Computed values

crystal	space group	system	functional	remark	volume per atom [Å³/atom]	observed
CsRbSn<sub>2</sub>Cl<sub>6</sub>	P4/mmm	-	PET-OMAD-S+D3(BJ) (machine-learned potential)	-	32.1	-
CdIn2GeO6	P-6m2	-	LDA	-	12.7	-
K2Y2S3O	Pm	-	GGA-PBEsol	-	23.3	-
Sn<sub>2</sub>CSe<sub>6</sub>	C222	-	GGA-PBE	-	35.1	-
InSr<sub>2</sub>VO<sub>6</sub>	P4/mmm	-	GGA-PBE	-	13.2	-
Mg2ZnO3	I4/mmm	+1.5% biaxial strain in the (001) plane	GGA-PBEsol	-	9.7	-
ZrTaSi<sub>2</sub>	Pmmm	-	PET-OMAD-S (machine-learned potential)	-	16.4	-
Sb<sub>2</sub>Se<sub>5</sub>	P2<sub>1</sub>/c	-	GGA-PBEsol	-	28.7	-
ordered AlP<sub>0.25</sub>As<sub>0.75</sub>	I-42m	-	PET-OMAD-S (machine-learned potential)	-	22.2	-
Ca<sub>2</sub>AlTaO<sub>6</sub>	P4/mmm	-	vdW-DF-cx	-	11.6	-
BeGeP4SnZn	I-4	-	GGA-PBEsol	-	19.6	-
Ag2LiScF6	Fm-3m	at 6 GPa	MACE-MPA-0 (machine-learned potential)	-	12.1	-
In<sub>2</sub>AlN<sub>3</sub>	P3m1	-	PBEsol+D3	-	13.8	-
CdI2-type MgI<sub>2</sub>	-	-	PBE+D3	doubtful	34.7	volume = 34.18 Å³/atom (150 K, diffraction)
WTiO4	Pnc2	-2.4% uniaxial strain along [100]	PET-OMAD-S (machine-learned potential)	-	10.6	-
novgorodovaite (CaCH<sub>2</sub>O<sub>3</sub>Cl)	-	-	GGA-PBEsol	-	11.6	volume = 11.88 Å³/atom (diffraction)
Ga<sub>4</sub>Al<sub>2</sub>P<sub>3</sub>Sb<sub>3</sub>	Pmm2	-	LDA	-	23.7	-
rutile TiO2	P42/mnm	-0.75% biaxial strain in the (100) plane	LDA	-	10.0	unstrained TiO2 (P42/mnm): volume = 10.38 Å³/atom (diffraction)
wurtzite SiC	-	-1.5% biaxial strain in the (0001) plane	GGA-PBEsol	-	10.1	unstrained SiC (P63mc): volume = 10.34 Å³/atom (diffraction)
Be	P6<sub>3</sub>/mmc	-	GGA-PBE	-	7.9	volume = 8.11 Å³/atom (diffraction)
MoCrNi<sub>2</sub>	P4/mmm	-2.4% biaxial strain in the (001) plane	PET-MAD-S 1.6 (machine-learned potential)	-	11.5	-
Ca<sub>2</sub>CdGe	Fmmm	+1% uniaxial strain along [001]	revPBE	-	26.9	-
Cu2Sb-type MnAlGe	-	-2% uniaxial strain along [001]	PET-OMat-S (machine-learned potential)	-	14.7	unstrained MnAlGe (P4/nmm): volume = 15.15 Å³/atom (diffraction)
ScBiAl<sub>2</sub>O<sub>6</sub>	P-3m1	-	GGA-PBEsol	-	11.5	-
Sc3SnN	Pm-3m	-	GGA-PBE	-	17.8	-
Fe<sub>3</sub>Pt<sub>4</sub>Ni<sub>5</sub>	Amm2	-	GGA-PBEsol	-	12.4	-
WMoSe6	Cmmm	-	GGA-PBE	-	32.8	-
InAlAsSb	Pmm2	-	GGA-PBEsol	-	28.5	-
ZnGeN<sub>2</sub>	P-6m2	-	r²SCAN+rVV10	-	12.7	ZnGeN2 (Pna21): volume = 11.40 Å³/atom (diffraction)
ordered Ge<sub>0.75</sub>Si<sub>0.25</sub>	R3m	-2% biaxial strain in the (10-10) plane	GFN1-xTB (tight binding)	-	23.2	-
antifluorite Rb<sub>2</sub>Te	-	-	GGA-PBEsol	-	50.1	-
ordered Sc<sub>0.5</sub>Al<sub>0.5</sub>N	C2/m	-	GGA-PBEsol	-	11.5	-